DFT results

r2SCAN meta-GGA predicts that the (010) surface plane of Al3 As1 Sb2 [Imm2, orthorhombic] (19.1 Å film) has an electron affinity χ of 4.2 eV.
GGA-PBE gives a Cl-on-Se substitution (6-fold site) in Ge1 Pb3 Se3 Te1 [Cm, monoclinic] (16.7% Cl) (remark: doubtful) an a-axis length of 8.997 angstrom and a b-axis lattice constant of 8.966 angstrom.
HSE06 hybrid DFT predicts that the (11$\bar{2}$0) surface plane of ordered ZnS$_{0.5}$Se$_{0.5}$ [R3m, rhombohedral] (7.9 Å film) has an electron affinity χ of 3.4 eV.
r2SCAN+rVV10 predicts that the (001) surface plane of sodium iridium oxide Na$_{4}$IrO$_{4}$ [I4/m, tetragonal] (9.4 Å film) (remark: doubtful: it includes the strain energy of another functional's geometry) has an E$_{surf}$ of 0.7 J m⁻².
GGA-PBE gives B2 C2 Ce1 [P4/mbm, tetragonal] a ΔE$_{f}$ of -0.5 eV/atom.
SevenNet-0 (machine-learned potential) gives a Br-on-Te substitution in ordered Hg$_{0.5}$Zn$_{0.5}$Se$_{0.5}$Te$_{0.5}$ [Pmm2, orthorhombic] (1 in 8) a substitution energy E$_{sub}$ of -0.7 eV.
RPBE gives the (001) surface plane of magnesium copper arsenide MgCuAs [P4/nmm, tetragonal] (12.6 Å film) (remark: doubtful) a workfunction of 3.2 eV.
GGA-PBE predicts that the (100) surface of TaW [Cmmm] (11.1 Å film) (remark: doubtful: it includes the strain energy of another functional's geometry) has an E$_{surf}$ of 3.5 J m⁻².
PET-OMat-S (machine-learned potential) gives Fe$_{6}$Co$_{4}$NiPt intermetallic [C2/m, monoclinic] (remark: doubtful: the cell and its end members may not have kept one structure) an alloy formation enthalpy from the Cmmm parent compounds Fe$_{3}$Co$_{2}$Ni and Fe$_{3}$Co$_{2}$Pt of 4.810 meV/atom.
rSCAN predicts that a B-on-Si substitution in alpha-cristobalite silica [P4$_{1}$2$_{1}$2, tetragonal] (25% B) has a net spin magnetisation per cell of 1 Bohr magnetons and a max. atomic spin moment m$_{s}$ of 0.185 Bohr magnetons.
GGA-PBEsol gives a thin (001)-oriented layer of CdO (cadmium oxide) (about 12 Å thick, with Zn for the outermost Cd) a mean nearest-neighbour distance of 2.181 angstrom, a vertical distance between the top and bottom atoms of 9.140 angstrom and a nearest-neighbour distance from a substitution site to the rest of the slab of 2.050 angstrom.
DFT-LDA gives the hafnium niobium sulfide HfNbS$_{4}$ [P2/m, monoclinic] an average DOS within approximately ±0.2 eV of the Fermi level of 0.389 states/eV per atom.
GGA-PBE gives the barium tin titanium oxide Ba$_{2}$SnTiO$_{6}$ [Fm$\bar{3}$m, cubic] an a-axis length of 8.187 angstrom, a ρ$_{calc}$ of 6.502 g/cm3, a mean nearest-neighbour distance of 2.185 angstrom and an average distance between Ba and its 12 nearest neighbours of 2.895 angstrom.
MACE-MPA-0+D3(BJ) (machine-learned potential) predicts that a sheet of CaH2O2 [P-3m1] (4 layers) has a cleavage energy of 0.4 J m⁻².
rev-vdW-DF2 predicts that ordered SnPtS$_{1.5}$Se$_{2.5}$ [Pm, monoclinic] has a directional harmonic mean hole mass ⟨1/m$_{h}$*⟩⁻¹ of 0.370 mₑ.
HSE06 hybrid DFT gives a two-dimensional structure of MgAl$_{2}$H$_{8}$ (magnesium alanate) [P$\bar{3}$m1, trigonal] (1 layer) a calculated VBM–CBM gap of 6.0 eV.
vdW-DF predicts that a Zn-on-Hg substitution in CaHgBi intermetallic [F$\bar{4}$3m, cubic] (1 in 8) (remark: doubtful: it includes the strain energy of another functional's geometry) has a substitution energy E$_{sub}$ of 0.1 eV.
GGA-PBEsol gives the (101) surface plane of CuBi$_{2}$ intermetallic [I4/mcm, tetragonal] (11.0 Å film) a workfunction of 4.1 eV.
GGA-PBEsol predicts that the (10$\bar{1}$0) surface plane of ordered Mg$_{0.5}$Zn$_{0.5}$O [R$\bar{3}$m, rhombohedral] (5.2 Å film) has a calculated VBM–CBM gap of 0.7 eV. In experiments on Mg0.5Zn0.5O (alloy, P63mc), the band gap is 4.5 eV (film).
SevenNet-l3i5 (machine-learned potential) predicts that the (11$\bar{2}$0) surface plane of CoAgAl$_{4}$ intermetallic [R$\bar{3}$m, rhombohedral] (6.2 Å film) has an E$_{surf}$ of 1.2 J m⁻².
r2SCAN meta-GGA gives the (110) surface plane of ordered Si$_{0.5}$Sn$_{0.25}$Ge$_{0.25}$ [P4/mmm, tetragonal] (13.6 Å film) (remark: doubtful) an average DOS within approximately ±0.2 eV of the Fermi level of 0.517 states/eV per atom.
GGA-PBE predicts that a Bi-on-Ir substitution (site 2 of 2) in rhodium iridium oxide RhIr$_{3}$O$_{8}$ [Cmmm, orthorhombic] (1 in 6) (remark: doubtful: it includes the strain energy of another functional's geometry) has a substitution energy E$_{sub}$ of 1.1 eV.
GGA-PBEsol predicts that Mn2FeNi [P4mm] (remark: doubtful) has a ΔE$_{f}$ of 0.0 eV/atom.
MACE-MPA-0 (machine-learned potential) predicts that a neutral vacancy on the Ni sublattice in cobalt nickel silicide CoNiSi$_{4}$ [R$\bar{3}$m, rhombohedral] (24-atom cell, from the pure elements) has a ΔE$_{f}$ of 2.7 eV.
GGA-PBEsol predicts that the (11$\bar{2}$0) surface plane of NiCu intermetallic [P$\bar{6}$m2, hexagonal] (3.7 Å film) has a mean nearest-neighbour distance of 2.356 angstrom, an extent of the slab's atomic coordinates along the surface normal of 2.415 angstrom and a minimum interatomic distance of 2.235 angstrom.
GGA-PBE gives a neutral vacancy on the As sublattice (site 3 of 3) in ordered AlP$_{0.4}$As$_{0.6}$ [R3m, rhombohedral] (40-atom cell) (remark: doubtful: the moment doesn't fit the electron count, so bands are partly filled on this k-mesh) a net spin magnetisation per cell of 0.778 Bohr magnetons and a max. atomic spin moment m$_{s}$ of 0.194 Bohr magnetons.
GGA-PBEsol predicts that ordered Mg$_{0.25}$Cd$_{0.5}$Hg$_{0.25}$Se [Cm, monoclinic] has a calculated VBM–CBM gap of 0.5 eV.
MEAM (force field) gives Co$_{2}$Cu$_{3}$ intermetallic [Immm, orthorhombic] a G$_{VRH}$ of 65.68 GPa and a VRH-averaged elastic modulus E of 173.8 GPa.
GGA-PBEsol predicts that the (110) surface plane of TiNbRu$_{2}$ intermetallic [P4/mmm, tetragonal] (4.3 Å film) has an average DOS within approximately ±0.2 eV of the Fermi level of 0.843 states/eV per atom.
r2SCAN meta-GGA predicts that the (11$\bar{2}$0) surface plane of MgSiN$_{2}$ (magnesium silicon nitride) [P3m1, trigonal] (9.3 Å film) has a calculated direct gap E$_{g}$,dir of 2.103 eV. Measurements on MgSiN2 (Pna21) find a smallest direct gap of 6.35 eV (film, optical transmittance).
r2SCAN+rVV10 gives a two-dimensional structure of Bi1 Ge1 Sb1 Te4 [R3m, rhombohedral] (1 layer) (remark: doubtful: it includes the strain energy of another functional's geometry) a ΔE$_{f}$ of -0.1 eV/atom.
PBE0 predicts that the barium titanium tin oxide Ba$_{4}$Ti$_{3}$SnO$_{12}$ [R3m, rhombohedral] has a calculated VBM–CBM gap of 5.1 eV.